Calculated properties

With HSE, we obtain for Cd3BeMg2Te6 (space group P3m1) (-1.5% biaxial strain in the (0001) plane) a cell volume per atom of 32 Å3/atom.
With r²SCAN, we obtain for Al3GaBP5 (space group Cm) (-2% uniaxial strain along [001]) a cell volume per atom of 18 Å3/atom.
Calculations on Pd15CoMn4 (space group P4/mmm) with GGA-PBEsol yield a cell volume per atom of 14 Å3/atom.
With r²SCAN, we obtain for CuAu3 (space group Pm-3m) a cell volume per atom of 16 Å3/atom. In experiments on CuAu3 (Pm-3m), the volume is 17.07 Å³/atom (diffraction).
Calculations on Nb2TaSi6 (space group C222) with PET-MAD-S 1.6 (machine-learned potential) yield a cell volume per atom of 14 Å3/atom.
With r²SCAN, we obtain for SnInNi3S2 (space group R-3m) (+1.5% biaxial strain in the (0001) plane) a cell volume per atom of 16 Å3/atom.
With GGA-PBEsol, we obtain for Rb2GeBr4 (space group I4/mmm) a cell volume per atom of 36 Å3/atom.
With SOGGA, we obtain for CdTi2Br4 (space group C2/m) a cell volume per atom of 27 Å3/atom.